First-principles data

TaWS2Se2 (space group P-6m2), neutral Vac_S, 24-atom supercell, referenced to the pure elements by DFT (PBEsol) (remark: doubtful: it includes the strain energy of another functional's geometry) -> formation energy E_f 3.93 eV
ScIn2GaO6 (space group R3), neutral Sc vacancy, 40-atom cell, from the pure elements by PET-OMat-S (machine-learned potential) -> formation energy E_f 12.99 eV
NiBr2 (space group R-3m), sheet, 3 layers by PET-OMat-S+D3(BJ) (machine-learned potential) -> cleavage energy 0.29 J/m^2
ScAlN2 (space group P3m1), C_N (site 2 of 6), 1/18 substitution by DFT (r2SCAN) -> net spin magnetisation per cell 1 Bohr magnetons, max. atomic spin moment ms 0.376 Bohr magnetons
SiGe (space group Imm2), P_Ge (next to 3 Ge and 1 Si), -1% biaxial strain in the (001) plane ({10-10} of the parent hexagonal lattice), 1 in 16 substituted by DFT (PBE) -> lattice constant a 3.913 Å, unit-cell parameter b 12.92 Å, unit-cell edge length c 6.899 Å, average bond length at the dopant site (4 nearest neighbors) 2.409 Å, per-atom volume change ΔV/V0 0.273 %
HfNbCN(11-20) surface (space group R3m), 8.0 Å thick film by DFT (PBE) -> density of electronic states g(E) within roughly 0.2 eV on either side of the Fermi level 0.434 states/eV per atom
β-Si3N4(0001) surface, 4.4 Å thick film by DFT (PBEsol) -> conduction band minimum below the vacuum level 4.62 eV; vs measured: Si3N4 (amorphous): electron affinity = 2.1 eV
In2AlP3 (space group I-4m2), Ru_In, 1/10 substitution by DFT (PBEsol) (remark: doubtful: the moment doesn't fit the electron count, so bands are partly filled on this k-mesh) -> net spin magnetisation per cell 0.827 Bohr magnetons, max. atomic spin moment ms 0.326 Bohr magnetons
NbN, thin film exposing the (11-20) face, approximately 8 Å thick, with Hf on the outermost Nb sites by DFT (PBE) -> work function φ 3.90 eV
TiAg (space group P4/nmm), (100) surface, 4.3 Å film by SevenNet-0 (machine-learned potential) -> surface energy σ 1.45 J/m^2
InGa4Al3Sb8 (space group Pm) by DFT (PBEsol) -> mass density 5.098 g/cm³, mean nearest-neighbour distance 2.658 Å, lattice constant a 7.564 Å, unit-cell parameter b 4.370 Å, unit-cell edge length c 14.50 Å, lattice parameter β (conventional cell) 100.1 °
Ga3AsN2(110) surface (space group Cmc21), 10.3 Å thick film by DFT (r2SCAN) -> mean nearest-neighbour distance 2.012 Å, distance between the top and bottom atomic planes of the slab 9.405 Å, shortest nearest-neighbor distance 1.851 Å
GeS, nanosheet by HSE06@PBE -> ionisation energy 5.38 eV
In2NAs(11-20) surface (space group R3m), 7.7 Å thick film by WC -> theoretical minimum vertical band gap 0.531 eV
fcc Au(001) surface, 8.2 Å thick film by optB88-vdW -> density of electronic states g(E) within roughly 0.2 eV on either side of the Fermi level 0.291 states/eV per atom
Al4P3Sb (space group R3m), Ge substituting for Al (site 4 of 4), 1 in 16 by DFT (r2SCAN) -> density of electronic states g(E) within roughly 0.4 eV on either side of the Fermi level 0.086 states/eV per atom
rock-salt PbSe (space group Fm-3m), (001) surface, 18.5 Å film by hybrid DFT (HSE06) -> theoretical band-gap energy 1.14 eV; vs measured: bulk PbSe (Fm-3m): band gap = 0.26 eV (295 K, optical absorption edge)
TlBiTe2(10-10) surface (space group R-3m), 7.9 Å thick film by RPBE (remark: doubtful: it includes the strain energy of another functional's geometry) -> surface energy σ 0.21 J/m^2
Al2GaNb3N8 (space group Pm) by SevenNet-l3i5 (machine-learned potential) -> atomic volume 14.6 Å^3/atom
ZnCdO2(110) surface (space group P4/mmm), 6.9 Å thick film by PBEsol+D4 -> work function φ 4.79 eV
Ni6AuCu2Sn3(10-10) surface (space group P-3m1), 3.6 Å thick film by DFT (PBEsol) -> work function φ 4.48 eV
Ba2ZrTiO6 (space group Fm-3m) by DFT (PBEsol) -> static dielectric constant κ 106.9
TiGeSi(110) surface (space group F222), 4.3 Å thick film by DFT (PBE) -> surface energy σ 1.65 J/m^2
Cd2Zn6S6TeSe (space group Pm) by Stillinger-Weber (force field) -> vt (polycrystal) 2.814 km s⁻¹, Debye temperature ΘD from the average sound velocity 331.6 K